crystal; space group; case; functional; electron affinity χ [eV]; lab value
K2Pd3S4; Fddd; (001) surface, ending in K over 2 S, from the bulk band edges; r²SCAN; 2.62; -
Ag2ZnSnS4; I-4; (001) surface, ending in half a plane of AgZn over 2 S, from the bulk band edges; r²SCAN; 3.92; -
perovskite potassium trifluoronickelate(210) surface; Pm-3m; top layer a half-occupied layer of KF, then NiF2, from the bulk band edges; HSE; 0.94; -
TaInSr2O6(31-1) surface; C2/m; top layer O, then O and O, from the bulk band edges; HSE; 1.74; -
chromium(III) nitride(111) surface; Cmcm; top layer a half-occupied layer of Cr, then N, from the bulk band edges; r²SCAN; 3.49; -
RhMgSr2O6(101) surface; I4/m; top layer a half-occupied layer of Mg, then O, from the bulk band edges; HSE; 4.02; -
AlGa3P4(102) surface; I-42m; top layer AlGa3P4, then AlGa3P4, from the bulk band edges; r²SCAN; 3.75; -
palladium thiophosphate(0001) surface; P-3m1; top layer S, then P, from the bulk band edges; r²SCAN+rVV10; 4.85; -
CoBa2F6(001) surface; I4/mmm; top layer CoF2, then F, from the bulk band edges; r²SCAN+U; 1.45; -
YBaF5(010) surface; C2/c; top layer 2 F, then Ba, from the bulk band edges; HSE; -1.20; -
FeBaTeO6(001) surface; C2; top layer a half-occupied layer of Ba, then O, from the bulk band edges; r²SCAN; 2.41; -
Ge3O4(100) surface; P4_2/mbc; top layer Ge (out of GeO2), then 2 O (out of GeO2) and Ge, from the bulk band edges; HSE; 2.06; -
half-Heusler YPdBi; F-43m; (110) surface, ending in YPdBi over YPdBi, from the bulk band edges; HSE; 3.25; -
ZrCa4N4(2-21) surface; P-1; top layer CaN (out of ZrCa4N4), then Ca3ZrN3 (out of ZrCa4N4) and ZrCa4N4, from the bulk band edges; HSE; 1.19; -
half-Heusler TiRhSb; F-43m; (111) surface, ending in Sb over Rh, from the bulk band edges; r²SCAN; 3.96; -
Co4La2Ba2O11(001) surface; Pmmm; top layer 2 O, then Ba, from the bulk band edges; HSE; 1.61; -
RbZn2HP2O8(010) surface; P-1; top layer O, then ZnO, from the bulk band edges; r²SCAN; 2.17; -
SnSr2S4(110) surface; Ama2; top layer S, then 3 S, from the bulk band edges; r²SCAN+rVV10; 3.73; -
Ca3SeS2; P-3m1; (10-10) surface, ending in Ca (out of CaS) over S (out of CaS) and CaSe, from the bulk band edges; r²SCAN; 0.47; -
BaSrO4(100) surface; C2/m; top layer 2 O, then BaSr, from the bulk band edges; HSE; 0.95; -
Zn4MgO5(10-10) surface; P3m1; top layer Zn5O5, then Mg2Zn3O5, from the bulk band edges; HSE; 4.24; Zn0.8Mg0.2O (P63mc): electron affinity 3.7 eV (film, UPS and UV-vis Tauc gap)
SrCaSeS; R3m; (21-34) surface, ending in SrCaSeS over SrCaSeS, from the bulk band edges; HSE; 2.02; -
CuIrSiS4; Imma; (101) surface, ending in half a plane of Si over Cu, from the bulk band edges; HSE; 3.93; -
Mo2WSe2S4(0001) surface; P3m1; top layer Se, then Mo, Se, S and W, from the bulk band edges; HSE; 4.43; -
Ba4HfRu3O12; R-3m; (01-12) surface, ending in BaO over BaO2, from the bulk band edges; r²SCAN; 2.79; -
tin(II) sulfate(100) surface; Pnma; top layer O (out of SO), then S (out of SO) and 2 O, from the bulk band edges; r²SCAN+rVV10; 3.80; -
stannous sulfide(021) surface; Cmcm; top layer S, then Sn, from the bulk band edges; r²SCAN+rVV10; 4.57; SnS (Pnma): electron affinity 3.65 eV (single crystal, 300 K, XPS and IPES)
Bi2Mg4O9; P-3c1; (01-11) surface, ending in O over Mg and O, from the bulk band edges; HSE; 4.32; -
CaV2O6; C2/m; (111) surface, ending in O over O and O, from the bulk band edges; r²SCAN; 4.77; -
Mo3Fe2AgO12(010) surface; P-1; top layer O, then O and AgO, from the bulk band edges; r²SCAN+U; 4.79; -
ZrCa2O4(110) surface; Pbam; top layer Ca, then O, from the bulk band edges; HSE; -0.27; -
scheelite-type AgTcO4; I41/a; (112) surface, ending in O over O, O and O, from the bulk band edges; HSE; 5.41; -